Simulation summary

| Crystal | Symmetry | System | Theory | Remark | Result | experiment |
|---|---|---|---|---|---|---|
| SrAs2O6 | P-31m | - | AFQMC on cohesion (against r2SCAN) | - | correction by AFQMC to the cohesive energy 0.04 eV per atom | - |
| Cs3Nb4Se12 | Cm | - | r2SCAN+rVV10 | - | net magnetic moment 0.0 μB per atom | - |
| CaMnBi2 | P4/nmm | - | DFT-r2SCAN | - | largest atomic moment 4.26 μB; magnetisation 0.00 T; size of the spin polarisation at Fermi level 0.0 %; lead of parallel spins over the best other order -260 meV per magnetic atom | ordered moment = 3.68 μB (single crystal, for Mn, 50 K, single-crystal neutron diffraction) |
| λ-praseodymium borate | - | - | G0W0 with the Bethe-Salpeter equation (from r2SCAN) | 4f levels left out | theoretical optical gap by G0W0 and the Bethe-Salpeter equation 6.80 eV; energy of the lowest direct exciton by G0W0 and the Bethe-Salpeter equation 6.80 eV; theoretical binding energy of the exciton that the optical gap counts 0.75 eV | - |
| Cs2Se | Fdd2 | - | DFT-HSE06 | - | theoretical least direct gap 3.06 eV | - |
| rhombohedral Li<sub>3</sub>SbS<sub>3</sub> (lithium thioantimonite) | R3c | - | DFT-r2SCAN | - | shear modulus 20.1 GPa; Young's modulus 50 GPa | - |
| rhombohedral Hg<sub>2</sub>HfF<sub>6</sub> | R-3 | nonmagnetic calculation | DFT-r2SCAN | - | theoretical least direct gap 3.24 eV | - |
| monoclinic GaSe<sub>3</sub>S<sub>3</sub>Cl<sub>3</sub> | C2/m | - | r2SCAN+D4 | - | formation energy -0.5 eV per atom | - |
| triclinic Pr<sub>10</sub>Si<sub>6</sub>O<sub>20</sub>(CN<sub>2</sub>)N<sub>4</sub> | P-1 | - | DFT-HSE06 | 4f levels left out | theoretical least direct gap 5.05 eV | - |
| cubic La<sub>4</sub>Ru<sub>3</sub> | I-43d | nonmagnetic calculation | DFT-PBE | - | density 8.12 g/cm³; cohesive energy 5.41 eV/atom; states at Fermi level 0.33 per eV per atom | - |
| cubic Ti<sub>3</sub>Cu | Pm-3m | - | DFT-PBE | - | shear modulus 7 GPa; Young's modulus 20 GPa | - |
| trigonal CdSb<sub>2</sub>O<sub>6</sub> | P-31m | - | G0W0 from r2SCAN, before the exciton | - | theoretical band gap by G0W0, before the exciton 4.10 eV | - |
| trigonal Pd<sub>2</sub>ZnAl<sub>2</sub> | P-3m1 | - | DFT-r2SCAN | - | bulk modulus 136 GPa | - |
| monoclinic SrMoO<sub>3</sub> (strontium molybdate(IV)) | P2<sub>1</sub>/m | - | r2SCAN+U+rVV10 | - | formation energy -2.7 eV per atom | SrMoO3 (Pm-3m): formation enthalpy = -306 kcal/mol (298 K) |
| rhombohedral LiTbMgHg<sub>4</sub> | R3m | - | DFT-r2SCAN | - | formation energy -0.4 eV per atom | - |
| LaCo2 | R3m | - | DFT-r2SCAN | - | density 8.48 g/cm³; cohesive energy 4.39 eV/atom; states at Fermi level 0.57 per eV per atom | - |
| YMg2Co2 | Cmcm | - | DFT-r2SCAN | - | net magnetic moment 0.0 μB per atom | - |
| rhombohedral Cr<sub>4</sub>Ge<sub>2</sub>O<sub>9</sub> | R32 | - | r2SCAN+U | - | largest atomic moment 2.42 μB; magnetisation 0.00 T; lead of parallel spins over the best other order -78 meV per magnetic atom | - |
| tetragonal WFe<sub>4</sub>CoAl<sub>4</sub> | P4/mmm | - | DFT-r2SCAN | - | net magnetic moment 0.0 μB per atom | - |
| rhombohedral CeB<sub>2</sub>C | R-3m | temperature: 3200 | PET-OMat, by classical dynamics at 300 K | - | linear thermal expansion at 300 K in dynamics under a universal potential 8.9 10⁻⁶/K | - |
| K8Ni2Mo3O16 | C2 | - | DFT-r2SCAN | the magnetic order is undecided | largest atomic moment 0.67 μB; magnetisation 0.04 T; lead of parallel spins over the best other order 0.0 meV per magnetic atom | - |
| tetragonal LaNi<sub>2</sub>Ge<sub>2</sub> | I4/mmm | - | DFT-r2SCAN | - | formation energy -0.7 eV per atom | - |
| SnHgTl2Te4 | #121 | - | DFT-HSE06 | - | theoretical least direct gap 0.81 eV | - |
| triclinic RuSb<sub>2</sub>Te | P-1 | - | DFT-r2SCAN | - | shear modulus 65 GPa; Young's modulus 159 GPa | - |